{"compound": "RuAl2", "space_group": "I4/mmm", "method": "SCAN", "V/N [Å³ per atom]": 13.5}
{"compound": "orthorhombic barium disilicide", "system": "-0.75% biaxial strain in the (010) plane", "method": "DFT (r2SCAN)", "V/N [Å³ per atom]": 29.2, "experiment": "unstrained BaSi2 (Pnma): volume 29.03 Å³/atom (diffraction)"}
{"compound": "SrPb5Te6", "space_group": "C2/m", "system": "+3% biaxial strain in the (001) plane", "method": "MACE-MPA-0 (machine-learned potential)", "V/N [Å³ per atom]": 37.0}
{"compound": "delta-niobium mononitride", "method": "MS-B86bl", "V/N [Å³ per atom]": 10.7, "experiment": "volume 10.47 Å³/atom (diffraction)"}
{"compound": "TaV2Si6", "space_group": "C222", "method": "DFT (r2SCAN)", "V/N [Å³ per atom]": 13.2}
{"compound": "Ti6C", "space_group": "P-31m", "method": "HSE12s", "V/N [Å³ per atom]": 15.6}
{"compound": "ordered Zr0.5Ti1.5Ni2InSb", "space_group": "C2", "method": "hybrid DFT (HSE06)", "V/N [Å³ per atom]": 17.5}
{"compound": "ordered Mg0.5Zn0.5Se", "space_group": "R3m", "method": "SevenNet-0 (machine-learned potential)", "V/N [Å³ per atom]": 25.3}
{"compound": "yttrium disilicide (YSi2)", "space_group": "P6/mmm", "system": "+1% uniaxial strain along [0001]", "method": "mBEEF", "V/N [Å³ per atom]": 18.9, "experiment": "unstrained YSi2 (P6/mmm): volume 17.71 Å³/atom (diffraction)"}
{"compound": "V3NiS6", "space_group": "R-3", "method": "PET-OMat-S (machine-learned potential)", "V/N [Å³ per atom]": 15.5}
{"compound": "ordered Sn0.5Ge0.25Si0.25", "space_group": "R-3m", "method": "PET-OMat-S (machine-learned potential)", "V/N [Å³ per atom]": 29.0}
{"compound": "SrFe2O6", "space_group": "P63/mcm", "method": "DFT (r2SCAN)", "remark": "not the ground state", "V/N [Å³ per atom]": 12.4}
{"compound": "Sc2NiIn8", "space_group": "P4/mmm", "method": "SG4", "V/N [Å³ per atom]": 21.2}
{"compound": "stannite Cu2CdSnSe4", "space_group": "I-42m", "system": "-2% uniaxial strain along [100]", "method": "BEEF-vdW", "V/N [Å³ per atom]": 26.0, "experiment": "unstrained Cu2CdSnSe4 (I-42m): volume 24.26 Å³/atom (diffraction)"}
{"compound": "ordered Cs0.5Rb0.5ZnBi", "space_group": "P4mm", "method": "PET-MAD-S 1.6 (machine-learned potential)", "V/N [Å³ per atom]": 34.9}
{"compound": "SrZnBiF", "space_group": "P4/nmm", "method": "DFT (r2SCAN)", "V/N [Å³ per atom]": 22.8}